Sn2Sc4N [I4/mmm] / r2SCAN / density of states within about 0.4 eV of the Fermi level: 0.647 states/eV per atom
β-YF3-type GdF3, (1 0 0) facet, film 9.8 angstroms in thickness / HSE06 / electron affinity: 1.50 eV
Al5Ni2Pt2Rh [P4/mmm] / r²SCAN+rVV10 / energy of formation: -0.88 eV per atom
ZnCd3SSe3 [Amm2], neutral vacancy on the selenium sublattice (next to 3 Cd and 1 Zn), 32-atom host supercell / HSE06 / calculated widest gap near the Fermi level: 2.238 eV / calculated gap between filled and empty levels: 2.238 eV
SnGe2Si5 [P-42m] / PET-OMAD-S (machine-learned potential) / elastic constant C44: 52.80 GPa / Poisson's ratio (Hill average): 0.263 / Vickers hardness (empirical estimate): 6.290 GPa / longitudinal speed of sound in a polycrystal: 5.857 km/s / transverse speed of sound in a polycrystal: 3.320 km/s / elastic Debye temperature: 391.0 K
Cu4MoTaTi6 [I4/mmm] / r2SCAN / volume: 15.1 Å³ per atom
Co2ScC [P6_222] / LDA / density of states within about 0.4 eV of the Fermi level: 0.888 states/eV per atom
NbYSi [I4/mmm], (1 0 0) facet, film 5.9 angstroms in thickness / HISS / work function: 3.68 eV
CoPb2TeO6 [C2/m], gallium atom occupying a cobalt lattice site, substitution level 1/4 / PBEsol / substitution energy: -2.11 eV
Ti5MoC4Si2 [P3m1], neutral Si vacancy (next to 6 Ti), 48-atom cell, from the pure elements / HSE06 (remark: doubtful: it includes the strain energy of another functional's geometry) / defect formation energy: 2.36 eV
BiZr [P2_13] / PBEsol / bulk modulus: 102 GPa
GaPd6Ca2 [C2/m], (0 0 1) facet, film 11.7 angstroms in thickness / HSE06 / work function: 4.85 eV
TlScK2I6 [R3], tellurium atom occupying an iodine lattice site (site 2 of 2), substitution level 1/24 / RS-DDH (remark: doubtful) / calculated widest gap near the Fermi level: 2.267 eV
MoRu7Co2 [Cm], neutral Ru vacancy (site 7 of 7), 30-atom cell, from the pure elements / r2SCAN / defect formation energy: 2.30 eV
InCe2Ge2 [P4/mbm] / PBEsol / density: 7.715 g/cm³ / mean distance to the nearest neighbour: 2.789 Å / lattice constant a: 7.329 Å / lattice constant c: 4.330 Å / mean distance from Ce to its 15 nearest neighbours: 3.415 Å [experiment: a = 7.563, c = 4.381 Å (diffraction)]
CuAgSb [P4/nmm], arsenic atom occupying an antimony lattice site, substitution level 1/8 / r2SCAN / lattice constant a: 4.198 Å / lattice constant c: 6.314 Å / mean distance from the doped site to its 9 nearest neighbours: 2.748 Å / change in volume per atom: -1.436 %